DFT results

Formula	Symmetry	expt.	Functional	Volume [Å³ per atom]
Sc4Ga3Ge	Pmm2, orthorhombic	-	r²SCAN	19.7
C6H16N6NiS2	P-1, triclinic	volume = 9.62 Å³/atom (180 K, diffraction)	r2SCAN+rVV10	9.1
Sr2SbO2Se2	C2/m, monoclinic	-	r²SCAN	22.1
Ca3Cu2Zn9	Immm, orthorhombic	-	r²SCAN	17.6
Sr5Mg4In	P4/mmm, tetragonal	-	r²SCAN	36.2
Hf12ZrN7	R-3, rhombohedral	-	r²SCAN	15.1
K5PuO6	C2/m	-	r2SCAN+U	17.8
NaYbFeO3	C2/m, monoclinic	-	r2SCAN+U	11.9
Sc6CuAg5	Immm	-	r²SCAN	19.4
CaNiO3	P63/mmc, hexagonal	-	r2SCAN+U	10.9
MnNi12Ge3	P4/mmm	-	r²SCAN	11.1
Sr2CrPt4Ga3	P-4m2, tetragonal	-	r²SCAN	19.6
Rb2Cu3CrF12	C2/m, monoclinic	-	r2SCAN+U	14.7
Tl2ScIO8	Cmmm, orthorhombic	-	r²SCAN	13.4
Na3IrCl6	P21/c, monoclinic	-	r²SCAN	22.2
MnCoPt6	P4/mmm, tetragonal	-	r²SCAN	14.7